With HSEsol, we obtain for MgCdSTe (space group P3m1, trigonal) a calculated Eg^dir of 1.468 eV.

Calculations on YSc2InN4 (space group Cmmm, orthorhombic) (biaxially strained by +1% in the (001) plane) with HSE06 yield a calculated Eg^dir of 1.866 eV, an E_strained − E_unstrained of 3.033 meV atom⁻¹ and a mean biaxial stress (tension positive) of 4.112 GPa.

Calculations on AlBN2 (space group Pmn2_1, orthorhombic) (biaxially strained by -1% in the (001) plane) with HSE06 yield a calculated Eg^dir of 6.215 eV.

When MgGeN2 (Pna21) is measured, the band gap is 4.28 eV (film, optical transmittance). With DD-RSH-CAM, we obtain for orthorhombic MgGeN2 (space group Pna21) a calculated Eg^dir of 4.886 eV.

Calculations on strontium nitride fluoride (space group R-3m, rhombohedral) (with the lattice vectors of Ba2NF) with DD-r2SCANH yield a calculated Eg^dir of 2.708 eV.

Calculations on AlAsS4 (space group I-4) with r2SCAN yield a calculated Eg^dir of 2.247 eV.

With HISS, we obtain for Ba3B2Ti3O12 (space group P-62m, hexagonal) (+1.6% biaxial strain parallel to (0001), zero out-of-plane strain) a calculated Eg^dir of 4.848 eV.

With r2SCAN, we obtain for Hf2N2S (space group Immm, orthorhombic) (uniaxial strain ∥ [010]: -3.6%) a calculated Eg^dir of 2.633 eV.

Calculations on Ge5SSe2Te2 (space group I4mm, tetragonal) with PBEsol (remark: doubtful: the gap is so narrow that the bands may be crossed or inverted) yield a calculated Eg^dir of 0.372 eV.

Calculations on Cd4Hg2S3TeSe2 (space group Cm) (-3.6% biaxial strain in the (001) plane) with HISS yield a calculated Eg^dir of 0.879 eV, an E_strained − E_unstrained of 21.75 meV atom⁻¹ and a mean biaxial stress (tension positive) of -3.548 GPa.

Calculations on mercury difluoride (space group Fm-3m, cubic) with optB88-vdW yield a calculated Eg^dir of 1.252 eV.

With PBEsol, we obtain for Sn4S2SeTe (space group P4mm) (on the lattice of Pb4S2SeTe) a calculated Eg^dir of 0.281 eV.